Calculated properties

formula; symmetry; experiment; theory; result
ZrNiGa; P-62m, no. 189; -; DFT-PBE; "shear modulus G 75 GPa; E 191 GPa"
hexacelsian (barium aluminosilicate); P-3, no. 147; BaAl2Si2O8 (phase not stated): density 3.45 g/cm³ (293 K); DFT-r2SCAN; "crystallographic density Dx 3.28 g cm⁻³; energy relative to the most stable decomposition products -47 meV per atom; cohesive energy 6.45 eV per atom"
NpCoGe2; Cmcm, no. 63; -; DFT-r2SCAN; "maximum on-site magnetic moment 3.67 μ_B; μ0M 0.00 T; absolute DOS spin polarization at EF 0.0 %; magnetic energy difference ΔE = E_other − EFM (lowest-energy other order) -215 meV per magnetic atom"
tin(II) selenide (SnSe); Pnma, no. 62; band gap 0.88 eV (B29); DFT-HSE06; calculated bandgap energy 0.29 eV
LiYMgPt; F-43m; -; DFT-r2SCAN; "crystallographic density Dx 6.82 g cm⁻³; energy relative to the most stable decomposition products 75 meV per atom; cohesive energy 3.95 eV per atom; density of states at the Fermi level 0.88 per eV per atom"
cesium tetrachloroferrate(III) (CsFeCl4); P2_1/c, no. 14; CsFeCl4 (Pnma): volume 32.85 Å³/atom (diffraction); r2SCAN+U+rVV10; volume 27.7 A^3/atom
GaRuO4; P2/c; -; DFT-r2SCAN; net spin moment 0.00 Bohr magnetons per atom
tetragonal CsPb2Br5; I4/mcm, no. 140; -; r2SCAN+rVV10; volume 33.5 A^3/atom
KRe2N5; R-3m, no. 166; -; DFT-HSE06; calculated minimum direct band gap 0.28 eV
Ba2EuBiO6; C2/m, no. 12; -; DFT-r2SCAN; "maximum on-site magnetic moment 5.91 μ_B; μ0M 0.00 T"
rubidium molybdate (Rb2MoO4); C2/m, no. 12; -; DFT-HSE06; calculated bandgap energy 5.97 eV
Li3YBi2; I-42d, no. 122; -; DFT-HSE06; calculated minimum direct band gap 1.77 eV
Rb2ReI6; I4/m; -; r2SCAN+rVV10; E_f -0.83 eV per atom
K4Mn2SiAs4; I-42m, no. 121; -; r2SCAN+rVV10; "crystallographic density Dx 3.38 g cm⁻³; energy relative to the most stable decomposition products 84 meV per atom; cohesive energy 3.07 eV per atom"
ScHf2TiN5; Cm; -; an optimally tuned hybrid with spin-orbit coupling; calculated bandgap energy 1.74 eV
A15 Nb3Sn; Pm-3n; density 8.92 g/cm³; DFT-PBE; "crystallographic density Dx 8.77 g cm⁻³; cohesive energy 6.21 eV per atom; density of states at the Fermi level 1.91 per eV per atom"